Calculated properties

| compound | symmetry | case | method | average volume per atom [Å³/atom] | experimental value |
|---|---|---|---|---|---|
| CaSnN2O8 | C2/m | - | r2SCAN | 11.1 | - |
| Cr2Pd | P4/nmm | at 2 GPa | r2SCAN | 12.5 | - |
| AgCu2SbTe4 | I-42m | +1.5% (110) biaxial strain | r2SCAN+D3(BJ) | 29.4 | - |
| CuZn2WAs4 | I-42m | - | rev-vdW-DF2 | 22.9 | - |
| CSi6Sn | P-42m | - | BLYP | 19.9 | - |
| SSe3Zn4 | P3m1 | - | PBEsol | 21.6 | - |
| CNZr2 | I41/amd | - | r2SCAN | 12.6 | - |
| BaNbP2O8 | C2/m | +1.5% uniaxial strain along [100] | HSE06 | 14.9 | - |
| AsCu3S4 | P-43m | - | HSE12 | 18.4 | AsCu3S4 (Pmn21): volume 18.27 Å³/atom (diffraction) |
| CN2Ta3V3 | P3m1 | - | PET-OMAD-S (machine-learned potential) | 11.9 | - |
| BrClH2K4 | P2/m | +1.5% (001) biaxial strain | PBEsol+D3 | 27.8 | - |
| AsCdPSn | I212121 | +1% (100) biaxial strain | PBEsol | 26.6 | - |
| BaAgZnAl2 | Imm2 | - | AM05 | 22.5 | - |
| Ba2Ca2Au4As3P | Cm | at 3 GPa | PET-MAD-S 1.6 (machine-learned potential) | 23.3 | - |
| Ag2I4Pb | C2/m | - | r2SCAN | 39.1 | - |
| TiV4W | F-43m | -2% (001) biaxial strain | HSE06 | 13.9 | - |
| GaSe2Y | Pm | - | PBEsol | 21.4 | - |
| GaLa2NiO6 | R-3 | - | PET-OMat-S (machine-learned potential) | 12.0 | - |
| AuInZr | F-43m | - | MS0 | 22.2 | - |
| BiFTe | P3m1 | uniaxial strain ε = +0.8% along [11-20] | r2SCAN+D3(BJ) | 24.9 | - |
| Ag2In | C2/c | - | WC | 18.5 | - |
| CrNiP | P-62m | - | SCAN+rVV10 | 11.7 | - |
| tin(IV) selenide (SnSe2) | Fdd2 | - | WC | 30.8 | SnSe2 (P-3m1): volume 25.73 Å³/atom (diffraction) |
| Cu8PdPt | P4/m | - | MACE-MPA-0 (machine-learned potential) | 12.8 | - |
| AsKLi2S4 | I-42m | - | PBEsol | 21.8 | - |
| WO3 | Pbcm | -0.75% uniaxial strain along [100] | r2SCAN | 13.9 | unstrained WO3 (P21/c): volume 13.24 Å³/atom (diffraction) |
| AgNaTe | F-43m | - | r2SCAN | 27.1 | - |
| cubic BaSnO3 | Pm-3m | - | LDA | 13.7 | volume 13.87 Å³/atom (diffraction) |
| Li2S3Si | Cc | - | r2SCAN+D3(BJ) | 19.1 | - |
| CGe3Si2 | P3m1 | - | GFN1-xTB (tight binding) | 19.9 | - |
| Cd2SeTe3Zn2 | P-4m2 | - | HSE06 | 30.4 | - |
| VNbGe4 | C2/m | - | optB88-vdW | 16.1 | - |